1. Hf3Zr3TiN8 (space group R-3m): r2SCAN quadrupole coupling size (Zr) 8.63 MHz, highest NQR line (Zr) 2.45 MHz, field gradient Vzz (Ti) 0.36 ×10²¹ V/m², field gradient's asymmetry (Ti) 0.00, quadrupole coupling size (Ti) 2.16 MHz, highest NQR line (Ti) 0.463 MHz
2. Sc4SnGeC (space group Cmcm): HSE06 calculated band gap with spin-orbit coupling 0.00 eV
3. Sn3O4 (space group P21/c): GW (G0W0@r2SCAN) calculated band gap 3.06 eV; vs observed: Sn3O4 (P21/c): band gap 2.46 eV (powder, nanostructure, UV-vis diffuse reflectance)
4. C14H11Br2N (space group P21): r2SCAN+rVV10 shifted to the HSE06 gap refractive index at 589 nm (at 20° from a) 1.66, refractive index at 589 nm (along b) 2.05, refractive index at 589 nm (at 25° from c) 2.20
5. MnGa2Al6 (space group P-62m): r2SCAN magnetic moment 0.30 μB per atom
6. V6WGe (space group Pm-3): r2SCAN electrons per atom (filled shells, V 3d) 4.0, band centre from the Fermi level (filled shells, V 3d) -1.62 eV, electrons per atom (filled shells, W 5d) 5.1, band centre from the Fermi level (filled shells, W 5d) -2.44 eV, electrons per atom (filled shells, Ge 4s) 1.4, band centre from the Fermi level (filled shells, Ge 4s) -9.67 eV
7. CsKCuAs (space group P21/m): r2SCAN+rVV10 calculated least direct gap 0.95 eV
8. Y3Ga5TiO14 (space group P321): r2SCAN elastic constant (C11) 202 GPa, elastic constant (C12) 132 GPa, elastic constant (C13) 108 GPa, elastic constant (C33) 318 GPa, elastic constant (C44) 33.4 GPa, elastic constant (C14) -10.1 GPa
9. Ba3SrFe2O9 (space group P-3m1): r2SCAN+U formation energy -2.24 eV per atom
10. Li2Pb3NpSe6 (space group C2/m): r2SCAN+rVV10 nearest neighbours (Np–Se) 2.82 Å, nearest neighbours (Li–Se) 2.83 Å, nearest neighbours (Pb–Se) 3.00 Å
11. BaMgZnV2O8 (space group Iba2): r2SCAN field gradient Vzz (Ba) -1.10 ×10²¹ V/m², field gradient's asymmetry (Ba) 0.07, quadrupole coupling size (Ba) 6.28 MHz, highest NQR line (Ba) 3.14 MHz, field gradient Vzz (Mg) -0.86 ×10²¹ V/m², field gradient's asymmetry (Mg) 0.55
12. TlBiNiCl6 (space group P312): r2SCAN+U+rVV10 hole mass (in the ab plane) 2.5 m_e, hole mass (along c) 2.5 m_e
13. Ba2Cu(AsO4)2 (space group P-1): r2SCAN+U mean Bader basin volume (Ba) 23.7 Å³, mean Bader basin volume (Cu) 10.8 Å³, mean Bader basin volume (As) 7.8 Å³, mean Bader basin volume (O) 15.6 Å³
14. Na6AuF12 (space group P-1): r2SCAN mean Bader charge (Na) 0.90 e, mean Bader charge (Au) 2.20 e, mean Bader charge (F) -0.64 e
15. MnCoZn (space group I4mm): r2SCAN states at the Fermi level 0.45 per eV per atom
16. PdCu2Au3In3 (space group P-62m): r2SCAN unscreened plasma energy of free electrons 6.61 eV, least unscreened plasma energy over polarisations 6.52 eV, lowest plasmon 10.79 eV, plasmonic quality −ε1/ε2 at 633 nm 1.5, sunlight absorbed by an opaque piece 24 %, daylight through a 10 nm film 33 %